DFT results

- orthorhombic YNiGe2 (space group Amm2): PET-OMat-S (machine-learned potential) minimum optical phonon frequency ω_min at the Γ point (imaginary modes negative) 15.17 cm^-1
- Mg4HgSTe4 (space group R3m): GGA-PBEsol hole conductivity effective mass (directional harmonic mean) 0.220 m_e
- Sr2Cu2InSi (space group P4mm), on the lattice of Sr2Ir2InSi: r²SCAN average DOS within approximately ±0.2 eV of the Fermi level 0.518 states/eV per atom, Drude plasma energy ħω_p averaged over directions 4.101 eV, unscreened plasma energy in the basal plane 4.795 eV, ħω_p,c 2.113 eV, orientation-averaged ρλ product 16.44 10⁻¹⁶ Ω m², ab-plane ρ × λ 12.11 10⁻¹⁶ Ω m²
- AlN (space group P42/mnm), at 6 GPa: r²SCAN cell volume per atom 10.5 Å³ per atom; vs expt.: AlN (P63mc) at ambient pressure: volume = 10.43 Å³/atom (diffraction)
- diyttrium carbide electride (space group R-3m), under biaxial strain of +0.8% in the (0001) plane: r²SCAN average DOS within approximately ±0.2 eV of the Fermi level 0.779 states/eV per atom, avg. Fermi velocity v_F 2.198 10⁵ m/s, energy difference ΔE with respect to the unstrained lattice 1.741 meV atom⁻¹, average in-plane stress (tensile positive) 1.509 GPa
- orthorhombic Ga5N2P2As (space group Imm2): r²SCAN calculated direct gap E_g,dir 0.861 eV
- monoclinic Ca4Mg2SbAsBi2 (space group Cm): DFT-LDA (remark: doubtful: it includes the strain energy of another functional's geometry) formation enthalpy -0.89 eV/atom
- tetragonal Cs2ZrBr5I (space group I4mm): HSE calculated band gap 3.42 eV
- tetragonal MgCdZn2O4 (space group P-42m): GGA-PBEsol calculated band gap 0.76 eV
- LiK2BiI6 (space group R3): GGA-PBEsol G_H 3.90 GPa, E_Hill 10.75 GPa, elastic stiffness c11 23.19 GPa, elastic stiffness c12 14.98 GPa, elastic stiffness c13 10.73 GPa
- ScO2 (space group P-1), +3% uniaxial strain along [001]: HSE average DOS within approximately ±0.2 eV of the Fermi level 0.131 states/eV per atom, energy difference ΔE with respect to the unstrained lattice 3.006 meV atom⁻¹, longitudinal stress in uniaxial tension (+) or compression (−) 2.581 GPa
- hexagonal AuInBi (space group P63mc): r²SCAN average DOS within approximately ±0.2 eV of the Fermi level 0.473 states/eV per atom